When paraelectric LiNbO3 (R-3c) (+1% biaxial strain in the (11-20) plane) is calculated with DFT (PBE), the calculated Eg^dir is 2.591 eV. Experiment gives unstrained LiNbO3 (R3c) a smallest direct gap of 4.12 eV (optical absorption).

When AlN is calculated with PBE0@PBE, the calculated Eg^dir is 6.174 eV. Experimentally, AlN (P63mc) has a band gap of 6.2 eV (2H, 300 K).

We ran DFT (PBE) on Pb2CdF6 (I4/mmm) and found that its calculated Eg^dir is 4.105 eV.

We ran HSE06 hybrid DFT on ordered K0.75Na0.25LiS (P-43m) (using the NaAg3Li4S4 cell parameters) and found that its calculated Eg^dir is 4.843 eV.

We ran GW (G0W0@PBEsol) on wurtzite GaAs (P63mc) and found that its calculated Eg^dir is 1.246 eV. Experimentally, GaAs (F-43m) has a band gap of 1.4 eV (300 K).

We ran PBE+D3(BJ) on ordered Ga0.75Al0.25As (Amm2) (-4.5% axial strain in the [001] direction) and found that its calculated Eg^dir is 0.290 eV. Experimentally, Ga0.75Al0.25As (alloy, F-43m) has a band gap of 1.81 eV (film, 300 K, direct, reflectivity).

We ran DFT (PBE) on ordered Mg0.5Zn0.5O (P4/mmm) (-0.75% (100) biaxial strain) and found that its calculated Eg^dir is 2.635 eV. In the lab, Mg0.5Zn0.5O (alloy, P63mc) shows a band gap of 4.5 eV (film).

We ran DFT (PBE) on T1-phase NaNbO3 and found that its calculated Eg^dir is 1.874 eV. In experiments on NaNbO3 (Pbcm), the smallest direct gap is 4.45 eV (295 K, spectroscopic ellipsometry).

We ran GW (G0W0@LDA) on HfOF2 (P4/mmm) (P = 3 GPa) and found that its calculated Eg^dir is 6.846 eV.

When ordered In0.125Ga0.75Al0.125N (Cm) (+3% axial strain in the [100] direction) is calculated with PBEsol+D3(BJ), the calculated Eg^dir is 1.341 eV.

We ran HSE06@PBE on Cd2ZnSe3 (P3m1) (+1.5% (11-20) biaxial strain) and found that its calculated Eg^dir is 1.366 eV. In the lab, unstrained Cd2ZnSe3 (alloy, P63mc) shows a band gap of 1.99 eV (295 K, photoluminescence).

We ran HSE06@PBE on Mg3Zn2CdO6 (Pm) (ε = -2.4% along [010], all other strain components zero) and found that its calculated Eg^dir is 2.792 eV.

When Zr2N2O (C2/m) is calculated with HSE06+D3(BJ)-ATM, the calculated Eg^dir is 3.152 eV.

When BaSnF4 (P4/nmm) (-2.4% (001) biaxial strain) is calculated with PBE+D3(BJ), the calculated Eg^dir is 3.568 eV.

When ordered CuCl0.75Br0.25 (P3m1) is calculated with PBE0, the calculated Eg^dir is 2.288 eV.

When AgAuO (Cmme) is calculated with PBE0@PBE, the calculated Eg^dir is 2.369 eV.

When ordered MoS0.5Se0.5Te (P3m1) (+1% (0001) biaxial strain) is calculated with rev-vdW-DF2 (remark: doubtful: the gap is so narrow that the bands may be crossed or inverted), the calculated Eg^dir is 0.113 eV.

We ran DFT-LDA on AlBN2 (P3m1) and found that its calculated Eg^dir is 2.689 eV.

When GaAl2P3 (P3m1) (-0.8% (0001) biaxial strain) is calculated with PBE0@PBE, the calculated Eg^dir is 3.881 eV.

We ran DFT (PBE) on In4AlBN6 (P3m1) (P = 16 GPa) and found that its calculated Eg^dir is 0.183 eV.

We ran mBJ on ordered HgS0.5Se0.5 (Cm) and found that its calculated Eg^dir is 0.344 eV.

When YInGa2O6 (R3) is calculated with HSE03, the calculated Eg^dir is 3.699 eV.

When Ga2AlNP2 (Imm2) (at 20 GPa) is calculated with r2SCAN+rVV10, the calculated Eg^dir is 0.910 eV.

When SnSSe (P3m1) is calculated with PBE0, the calculated Eg^dir is 2.017 eV.

When zinc-blende ZnS (F-43m) is calculated with HSE06@PBE, the calculated Eg^dir is 3.313 eV. When it is measured, the band gap is 3.6 eV (sphalerite).

We ran revPBE+D3 on MgCd3Zn3O7 (Cm) (-1.6% axial strain in the [001] direction) and found that its calculated Eg^dir is 0.536 eV.

When ZnGeO2 (Cmc21) (P = 4.5 GPa) is calculated with GW (G0W0@PBE), the calculated Eg^dir is 3.071 eV.

We ran DFT (PBE) on K2AgGaCl6 (Fm-3m) (-1.5% (111) biaxial strain) and found that its calculated Eg^dir is 0.734 eV.

We ran GW (G0W0@PBE) on cubic perovskite CsCdF3 (Pm-3m) (+2% uniaxial strain along [110]) and found that its calculated Eg^dir is 7.309 eV.

When Cd2SSe (P-4m2) is calculated with MS2, the calculated Eg^dir is 1.030 eV.

We ran r2SCAN meta-GGA on Nb2O5 (Pbam) (under biaxial strain of +1.5% in the (001) plane, other dimensions fixed) and found that its calculated Eg^dir is 3.081 eV. Measurements on unstrained Nb2O5 (orthorhombic, Pbam) find a band gap of 3.5 eV.

We ran HSE06 hybrid DFT on ordered Ba0.5Sr0.5HfO3 (Amm2) and found that its calculated Eg^dir is 5.519 eV.